According to MACE-MPA-0 (machine-learned potential), BaSrCrSnO6 (F-43m) (+1.5% biaxial strain in the (001) plane) has a volume per atom of 13.4 A^3/atom.
At the PET-OMat-S (machine-learned potential) level, Zr4CrN5 (R-3m, rhombohedral) (uniaxial strain ∥ [0001]: +1.2%) shows a volume per atom of 11.5 A^3/atom.
According to AM05, SbTlF6 (R-3) has a volume per atom of 20.7 A^3/atom.
At the PBEsol level, In4AsSb3 (I-42m, tetragonal) shows a volume per atom of 32.6 A^3/atom.
At the r2SCAN level, CdCr2VO6 (R3, rhombohedral) (uniaxial strain ∥ [11-20]: +2%) shows a volume per atom of 10.5 A^3/atom.
At the PET-MAD-S 1.6 (machine-learned potential) level, HfTi3Se8 (C2/m) (at 1.5 GPa) shows a volume per atom of 22.2 A^3/atom.
At the PBEsol level, Co3IrGe4 (C2/m, monoclinic) shows a volume per atom of 13.6 A^3/atom.
At the PBEsol level, Be4Mg2SeTe5 (Cm, monoclinic) shows a volume per atom of 24.5 A^3/atom.
At the CHGNet 0.3.0 (machine-learned potential) level, Cs2ReF6 (P-3m1, trigonal) shows a volume per atom of 20.3 A^3/atom.
According to r2SCAN+rVV10, W2Ru5Co (Amm2, orthorhombic) has a volume per atom of 13.5 A^3/atom.
According to rVV10, CSe2 (P42/mnm, tetragonal) (pressurized to 3 GPa) has a volume per atom of 24.1 A^3/atom.
According to rev-vdW-DF2, CdSbO2F (P21/m, monoclinic) (uniaxial strain ∥ [010]: -2%) has a volume per atom of 15.7 A^3/atom.
At the r2SCAN level, Ruddlesden-Popper Sr2SnO4 (I4/mmm) (at 3 GPa) shows a volume per atom of 14.6 A^3/atom.
According to PBEsol, Sr3Pb3N2Bi2 (P-3m1, trigonal) (pressurized to 4 GPa) has a volume per atom of 24.8 A^3/atom.
At the r2SCAN level, La6Al2NO (Fm-3m) (-2% biaxial strain in the (110) plane) shows a volume per atom of 25.3 A^3/atom.
According to PBEsol, CuGa4AlTe8 (P-42m, tetragonal) (uniaxial strain ∥ [001]: +1.5%) has a volume per atom of 29.5 A^3/atom.
According to Stillinger-Weber (force field), CdHgZn4Se6 (P3m1, trigonal) has a volume per atom of 24.4 A^3/atom.
According to MACE-MPA-0 (machine-learned potential), BaCaTaNbO6 (F-43m) has a volume per atom of 13.6 A^3/atom.
According to HSE06+D3, C18H12N4 (P-1, triclinic) (pressurized to 1.5 GPa) has a volume per atom of 9.7 A^3/atom. Measurements on C18H12N4 (P-1) at ambient pressure find a volume of 11.19 Å³/atom (295 K, diffraction).
According to PBEsol, Hg5CrNi2O8 (P4/mmm) (remark: doubtful: it relaxed to a cell whose proportions differ from the given one's by over 8%) has a volume per atom of 13.0 A^3/atom.
According to HSE06+D3(BJ), CS2 (Cmce, orthorhombic) (pressurized to 4 GPa) has a volume per atom of 19.6 A^3/atom.
According to rev-vdW-DF2, Ac4SiGeI4 (P2/m, monoclinic) (+2.4% (001) biaxial strain) has a volume per atom of 41.8 A^3/atom.
According to SevenNet-0 (machine-learned potential), Sr4AuIn3 (Pmm2, orthorhombic) has a volume per atom of 34.9 A^3/atom.
At the PBEsol level, CdAlInS2Te2 (C2, monoclinic) shows a volume per atom of 28.5 A^3/atom.